| formula | space group | system | theory | remark | result | measured |
|---|---|---|---|---|---|---|
| ordered Ba0.5Ca0.5MnBi2 | P4mm | biaxial ε_∥ = -2%, (100) plane | SevenNet-l3i5 (machine-learned potential) | not the ground state | average volume per atom 29.3 Å³/atom | - |
| VMn2Hf | Fm-3m | - | PBE | - | D(E) averaged from about 0.2 eV below to about 0.2 eV above E_F 0.712 states/eV per atom; Fermi velocity averaged over the Fermi surface 3.770 10⁵ m/s; spin polarization near the Fermi level -25.56 %; maximum site-projected spin moment 0.518 Bohr magnetons | - |
| PtSb | F-43m | - | r2SCAN | - | formation energy per atom -0.18 eV/atom | PtSb (P63/mmc): formation enthalpy = -105 kJ/mol (298.15 K, direct synthesis calorimetry) |
| In2GaSb3 | I-4m2 | - | PBEsol+D3 | - | formation energy per atom -0.07 eV/atom | - |
| SnWS3Se | P3m1 | - | rev-vdW-DF2 | - | density 6.241 g/cm3; avg. NN distance r_NN 2.523 Å; lattice constant a 3.502 Å; length of lattice vector c 11.96 Å; average of the 6 shortest interatomic distances from the W site 2.524 Å | - |
| Nd2Co2Pt6As | Amm2 | - | PBE | - | average volume per atom 18.2 Å³/atom | - |
| ordered InAl0.5Ga0.5O3 | Cm | - | PBEsol | - | formation energy per atom -1.96 eV/atom | - |
| MoSTe | R3m | - | PBE+D3(BJ) | - | average volume per atom 20.1 Å³/atom | - |
| InGaO3 | R32 | biaxial ε_∥ = -0.75%, (0001) plane | PBE | - | lattice constant a 5.305 Å; length of lattice vector c 14.22 Å; density 6.687 g/cm3; avg. NN distance r_NN 2.051 Å; minimum first-shell distance around O 1.999 Å; longest center-to-vertex distance in the O coordination polyhedron 2.107 Å | - |
| B1 calcium monoselenide | - | -1.2% uniaxial deformation along [111] | PET-MAD-S 1.6 (machine-learned potential) | - | average volume per atom 26.1 Å³/atom | - |
| Cu2FeF5 | C2/c | - | PBE+U | - | formation energy per atom -1.95 eV/atom | - |
| GeGaSbTe4 | - | free-standing 2D crystal | SevenNet-0 (machine-learned potential) | - | formation energy per atom -0.17 eV/atom | - |